Calculated properties

## C5H8NO3PS (space group P2_1/c)
rVV10 results
remark: doubtful
electron effective mass m*: 7.66 m_e

## CdGeCl6 (space group R-3), in the unit cell of CdSnCl6
DFT (PBEsol) results
bulk modulus K: 17 GPa

## HfRu5Si4 (space group P4/mmm)
MACE-MPA-0 (machine-learned potential) results
lowest zone-centre optic mode frequency (negative when imaginary): 51.31 cm-1

## LaFeCN (space group P4/nmm), P = 5 GPa
r2SCAN meta-GGA results
relative change in volume ΔV/V0: -2.443 %

## LiMoPO (space group Pmma), +2.4% biaxial strain in the (100) plane
PET-MAD-S 1.6 (machine-learned potential) results
volume: 14.8 Å^3/atom

## SrCaTeO5 (space group Cm)
HSE06 hybrid DFT results
electron effective mass m*: 0.59 m_e

## C26H10F2N4S2 (space group P-1), P = 4 GPa
HLE17 results
computed energy band gap: 0.44 eV

## NiAgCu2 (space group P2/m), -1% biaxial strain in the (100) plane
SOGGA results
volume: 12.2 Å^3/atom

## cubic NiP2 (space group Pa-3)
WC results
computed energy band gap: 0.00 eV
observed: NiP2 (C2/c): optical gap = 0.73 eV (298 K)

## Ni5GaAs (space group P4/mmm)
PBEsol+DMFT results
largest long-lived d-shell local moment in the paramagnetic state: 0.038 Bohr magnetons
max. instantaneous d moment: 1.000 Bohr magnetons
effective mass enhancement: 1.367

## Pb2MgMoO6 (space group C2/m)
PET-OMat-S (machine-learned potential) results
volume: 13.0 Å^3/atom

## BaCoGa6 (space group P4/mmm), P = 5 GPa
DFT (PBEsol) results
density of states within about 0.2 eV of the Fermi energy: 0.432 states/eV per atom

## ZnPb3S3Se (space group Pmmm)
r2SCAN meta-GGA results
computed energy band gap: 0.00 eV

## Y3InS6 (space group Cmc2_1), uniaxial strain ∥ [100]: -2.25%, transverse dimensions constant
BLYP results
computed smallest direct gap: 2.079 eV

## Ge2SSeTe2 (space group P2), in the unit cell of Sn2SSeTe2
HSE06 hybrid DFT results
computed smallest direct gap: 1.142 eV
median photon energy of the optical transitions: 2.501 eV

## NbW3SSe7 (space group P3m1), P = 4.5 GPa
r2SCAN+D3(BJ) results
relative change in volume ΔV/V0: -7.016 %

## 1T-zirconium diselenide (space group P-3m1), P = 0.5 GPa
r2SCAN+D3(BJ) results
remark: doubtful
Hill-averaged Poisson ratio: 0.223

## Pt4Al (space group I4/m)
r2SCAN meta-GGA results
density of states within about 0.2 eV of the Fermi energy: 1.010 states/eV per atom

## TiMo2S2Se4 (space group P3m1), -2% axial strain in the [1-100] direction
HSE06+D3(BJ) results
density of states within about 0.2 eV of the Fermi energy: 0.107 states/eV per atom

## Pd8Sn3 (space group C2/m), +1.5% axial strain in the [100] direction
r2SCAN+D3(BJ)-ATM results
remark: doubtful: the average over energy may be far from the value at the Fermi level itself, and can even change the other way
density of states within about 0.4 eV of the Fermi energy: 0.400 states/eV per atom

## CoCuO4 (space group Cmmm)
MACE-MPA-0 (machine-learned potential) results
lowest zone-centre optic mode frequency (negative when imaginary): 67.73 cm-1

## CaMg5ZnCu (space group C2/m)
DFT (PBEsol) results
ΔEf: -0.07 eV/atom

## KBeP (space group P6_3/mmc)
optPBE-vdW results
lowest zone-centre optic mode frequency (negative when imaginary): 92.67 cm-1

## RuCo2PdNi4 (space group Pmmm)
MACE-MPA-0 (machine-learned potential) results
ΔEf: 0.09 eV/atom

## AlIn3N4 (space group Amm2)
N12 results
electron effective mass m*: 0.11 m_e

## Sc2VPO8 (space group I-4m2), P = 6 GPa
DD-r2SCANH results
computed smallest direct gap: 5.400 eV
observed: ScV0.5P0.5O4 (alloy, I41/amd) at ambient pressure: band gap = 3.46 eV (295 K, diffuse reflectance)

## V6PtAl (space group Pm-3)
r2SCAN meta-GGA results
unit-cell edge length a: 4.781 Å
density: 8.017 g/cm3
⟨dNN⟩: 2.452 Å

## HfTiZr4Si4 (space group P4/m), +2% (001) biaxial strain
r2SCAN meta-GGA results
unit-cell edge length a: 7.103 Å
cell length c: 3.661 Å
density: 6.325 g/cm3
⟨dNN⟩: 2.653 Å
minimum distance from Ti to its nearest neighbors: 2.799 Å
maximum distance from Ti to its first-shell neighbors: 2.799 Å

## Cs4Mg2Cd2Sb3As (space group Fmm2), P = 0.5 GPa
DFT (PBEsol) results
volume: 33.3 Å^3/atom

## Cr4Co2CAs (space group P-3m1), in the unit cell of Cr4Zn2CAs
r2SCAN meta-GGA results
net magnetic moment μ: 1.58 Bohr magnetons per atom

## manganese(III) sulfide (space group R-3c), -1.5% (0001) biaxial strain
DFT (PBEsol) results
ε⊥ (normal to the (0001) plane): 1.551 %

## Sr3Zn4Si2 (space group C2/m), P = 3 GPa
DFT (PBEsol) results
density of states within about 0.2 eV of the Fermi energy: 0.412 states/eV per atom